DFT results

As measured, TiPd (Pm-3m) has a volume of 16.08 Å³/atom (diffraction). EAM (force field) gives B2 TiPd in Pm-3m a volume of 17 Å³ per atom. PET-OMAD-S (machine-learned potential) predicts that Zr4HfO10 in R-3m (+1% biaxial strain in the (0001) plane) has a volume of 11 Å³ per atom. PET-OMAD-S (machine-learned potential) gives WMoO6 in P21 (+3% uniaxial strain along [010]) a volume of 14 Å³ per atom. DFT (r2SCAN) gives Na4Mg2SeS3 in Pmm2 a volume of 25 Å³ per atom. Experimentally, unstrained PtFe (P4/mmm) has a volume of 13.80 Å³/atom (diffraction). DFT-PBEsol predicts that PtFe in R-3m (-2% biaxial strain in the (0001) plane) (remark: not the ground state) has a volume of 13 Å³ per atom. SCAN predicts that Al3BSb2As2 in Pmm2 has a volume of 23 Å³ per atom. DFT-PBEsol gives La3YO6 in Cm (+2% biaxial strain in the (001) plane) a volume of 16 Å³ per atom. PET-MAD-S 1.6 (machine-learned potential) predicts that CaGa2 in I4_1/amd has a volume of 22 Å³ per atom. r2SCAN+D3(BJ) predicts that LiWO3 in R-3c has a volume of 10 Å³ per atom. DFT-PBEsol predicts that ScInO3 in R32 (at 6 GPa) has a volume of 12 Å³ per atom. PBE+D3(BJ) gives MgZnO2 in P3m1 (+3% biaxial strain in the (0001) plane) a volume of 12 Å³ per atom. GFN1-xTB (tight binding) gives Sn5SiGe6 in P3m1 a volume of 28 Å³ per atom.